{"compound": "Ta2AsP", "space_group": "Imm2", "system": "biaxial ε∥ = +1%, (001) plane", "method": "PET-OMat-S (machine-learned potential)", "mean atomic volume [Å³ per atom]": 16.9}
{"compound": "SrCaCu2Se4", "space_group": "P4/mmm", "method": "GGA-PBE", "mean atomic volume [Å³ per atom]": 24.4}
{"compound": "L10 NiCu", "space_group": "P4/mmm", "method": "EAM (force field)", "mean atomic volume [Å³ per atom]": 11.3}
{"compound": "GaAl2N3", "space_group": "P3m1", "system": "P3m1 order with 33% unlike pairs", "method": "MACE-MPA-0+D3(BJ) (machine-learned potential)", "mean atomic volume [Å³ per atom]": 10.8}
{"compound": "YSc2In2N5", "space_group": "R3m", "system": "biaxial ε∥ = +3%, (0001) plane", "method": "GGA-PBE", "mean atomic volume [Å³ per atom]": 13.3}
{"compound": "Ag2La2Si3O10", "space_group": "I4/mmm", "method": "GGA-PBEsol", "mean atomic volume [Å³ per atom]": 10.9}
{"compound": "Al6N3PAs2", "space_group": "Cm", "method": "revPBE+D3(BJ)", "mean atomic volume [Å³ per atom]": 14.7}
{"compound": "Sr3Hf2SnO9", "space_group": "P-3m1", "method": "GGA-PBEsol", "mean atomic volume [Å³ per atom]": 13.6}
{"compound": "NbTa", "space_group": "Pm-3m", "method": "PET-OMat-S (machine-learned potential)", "mean atomic volume [Å³ per atom]": 18.3}
{"compound": "HfMoN2", "space_group": "P-6m2", "system": "under 6 GPa pressure", "method": "LAK", "mean atomic volume [Å³ per atom]": 11.0}
{"compound": "CrNbN2", "space_group": "R-3m", "system": "under 10 GPa pressure", "method": "SevenNet-l3i5 (machine-learned potential)", "mean atomic volume [Å³ per atom]": 9.3}
{"compound": "ZrHf3Si2Ge2", "space_group": "Pmm2", "system": "at 12 GPa", "method": "PET-OMat-S (machine-learned potential)", "mean atomic volume [Å³ per atom]": 16.9}
{"compound": "KDyS2", "space_group": "R-3m", "experiment": "volume = 25.68 Å³/atom (294 K, diffraction)", "method": "GGA-PBE", "mean atomic volume [Å³ per atom]": 26.3}
{"compound": "SnTiC2", "space_group": "R-3m", "system": "biaxial ε∥ = -2.4%, (0001) plane", "method": "PET-OMat-S (machine-learned potential)", "mean atomic volume [Å³ per atom]": 11.6}
{"compound": "CoNiCu", "space_group": "I4mm", "system": "biaxial ε∥ = +1%, (100) plane", "method": "PET-OMat-S (machine-learned potential)", "mean atomic volume [Å³ per atom]": 11.3}
{"compound": "Zn2GeP2I2", "space_group": "C2", "method": "GGA-PBE", "mean atomic volume [Å³ per atom]": 28.4}